First-principles data

[rev-vdW-DF2] Y2Se3 (#62), (001) biaxial strain, ε∥ = +2%, ε⊥ = 0: mean distance to the closest neighbouring atom = 2.930 Å, shortest Y nearest-neighbour distance = 2.902 Å, longest center-to-vertex distance in the Y coordination polyhedron = 3.026 Å
[PBEsol] TiO2 (#154), (0001) biaxial strain, ε = +1.5%: cell volume per atom = 19.9 Å³/atom [measured: unstrained TiO2 (P42/mnm): volume = 10.41 Å³/atom (diffraction)]
[PBE] V3MnLi2O8 (#160), P = 4 GPa: relative volume variation = -2.854 %
[PBE] Y2Tl2S3O (#6), (001) biaxial strain, ε = +1%: hole effective mass (harmonic mean over directions) = 0.453 m_e, total energy per atom referenced to zero strain = 1.611 meV per atom, mean in-plane stress σ∥ (positive = tensile) = 1.013 GPa
[LDA] WSeTe (#187), (0001) biaxial strain, ε = +1%: calculated VBM–CBM gap = 0.53 eV
[PET-OMat-S (machine-learned potential)] NbZrSiGe (#25) (remark: without LO-TO splitting): highest-frequency Γ mode without LO–TO splitting = 339 1/cm
[revPBE] rhombohedral Ni3Se2 (#155): calculated VBM–CBM gap = 0.00 eV
[PBEsol] InScO3 (#148): bulk elastic modulus = 139 GPa